{"compound": "InAl5As6", "space_group": "#1", "system": "neutral Li interstitial (Li_i), 24-atom cell, μ_i = μ_i(pure element)", "method": "PBE+D3", "remark": "doubtful: it includes the strain energy of another functional's geometry", "E_form [eV]": 0.39}
{"compound": "BaRu2P2", "space_group": "I4/mmm", "system": "neutral Ru vacancy, 25-atom cell, from the pure elements", "method": "r²SCAN", "remark": "doubtful: it includes the strain energy of another functional's geometry", "E_form [eV]": 2.16}
{"compound": "GeSb2Se2Te2", "system": "neutral antisite Sb on the Ge sublattice (Sb_Ge) in a sheet, cell size N_atoms = 28", "method": "r²SCAN", "calculated widest gap in the density of states around E_F [eV]": 0.833, "calculated electronic gap between occupied and empty levels [eV]": 0.000}
{"compound": "BiSbSe3", "space_group": "#62", "system": "(100) surface, d_slab = 5.8 Å", "method": "WC", "remark": "doubtful: it includes the strain energy of another functional's geometry", "surface energy per unit area [J/m2]": 0.17}
{"compound": "WTiS2Se2", "space_group": "#8", "system": "nanosheet, 1L", "method": "PBE+D3(BJ)", "density of states N(E) averaged over approximately E_F ± 0.2 eV [states/eV per atom]": 0.447}
{"compound": "CuAlSe2", "space_group": "Amm2", "method": "PET-OMat-S (machine-learned potential)", "remark": "doubtful: it includes the strain energy of another functional's geometry", "ΔH_f [eV/atom]": -0.35}
{"compound": "B1 LiCl", "system": "(001) surface, d_slab = 10.2 Å", "method": "PET-OMAD-S+D3(BJ) (machine-learned potential)", "surface energy per unit area [J/m2]": 0.40}
{"compound": "Fe2Ni4LiZnAl4", "space_group": "Pm", "method": "GGA-PBE", "ΔH_f [eV/atom]": -0.37}
{"compound": "Ga3PAs2", "space_group": "#156", "system": "Se-on-P substitution (Se_P), +0.5% (0001) biaxial strain ({111} of the parent cubic lattice), 1 out of 4 replaced", "method": "MACE-MPA-0 (machine-learned potential)", "ΔE_sub [eV]": -0.07}
{"compound": "rock-salt CaS", "method": "PW91", "average volume per atom [Å^3/atom]": 23.3, "experimental value": "volume 23.03 Å³/atom (diffraction)"}
{"compound": "AlSb", "space_group": "#119", "system": "(100) surface, d_slab = 8.2 Å", "method": "LDA", "remark": "doubtful: it includes the strain energy of another functional's geometry", "surface energy per unit area [J/m2]": 0.70}
{"compound": "TeMoO6", "space_group": "#103", "method": "RPBE", "ΔH_f [eV/atom]": -1.18}